When Co1 Si1 V1 in Pnma, no. 62 (under biaxial strain of -1% in the (100) plane) is calculated with PBE, the volume is 12 Å³/atom. As measured, unstrained Co1 Si1 V1 (Pnma) has a volume of 12.23 Å³/atom (293 K, diffraction).

We ran MACE-MPA-0 (machine-learned potential) on Nb1 Re2 in P-3m1, no. 164 and found that its volume is 17 Å³/atom.

When SiC in Pmma is calculated with r²SCAN, the volume is 11 Å³/atom. In experiments on SiC (R3m), the volume is 10.33 Å³/atom (diffraction).

We ran PBE+D3(BJ) on Ba1 Hg1 O2 in R-3m, no. 166 and found that its volume is 25 Å³/atom. When Ba1 Hg1 O2 (P6322) is measured, the volume is 20.59 Å³/atom (diffraction).

We ran PET-OMat-S (machine-learned potential) on PtLi4 in Im-3m and found that its volume is 20 Å³/atom.

When Fe1 Ir1 P1 in Amm2, no. 38 (under biaxial strain of -1% in the (001) plane) is calculated with PBE, the volume is 13 Å³/atom.

When AgLiCuS2 in I-4m2 is calculated with LDA, the volume is 15 Å³/atom.

We ran MACE-MPA-0 (machine-learned potential) on Cu1 Mg1 O6 Zn4 in P3m1, no. 156 (under biaxial strain of +1.5% in the (0001) plane) and found that its volume is 12 Å³/atom.

We ran PBE+U on Mn3 O6 S1 in R3, no. 146 and found that its volume is 10 Å³/atom.

We ran PBE on LaPd2As2 in I4/mmm and found that its volume is 20 Å³/atom.

When ordered W0.75Mo0.25S0.5Se1.5 in Pm, no. 6 is calculated with GFN1-xTB (tight binding), the volume is 18 Å³/atom.

When N1 Nb1 V1 in P3m1, no. 156 is calculated with PET-OMat-S (machine-learned potential), the volume is 12 Å³/atom.

We ran MACE-MPA-0 (machine-learned potential) on Al1 In1 Se3 in R-3c, no. 167 and found that its volume is 23 Å³/atom.

When ordered KTa0.5Nb0.5O3 in R3m, no. 160 (under biaxial strain of -3% in the (11-20) plane) is calculated with PBE, the volume is 13 Å³/atom.

We ran MACE-MPA-0 (machine-learned potential) on SrNbSbS6 in P312 and found that its volume is 26 Å³/atom.

We ran PBE on Al1 Mn8 Nb3 in P3m1, no. 156 (under biaxial strain of -3% in the (0001) plane) and found that its volume is 13 Å³/atom.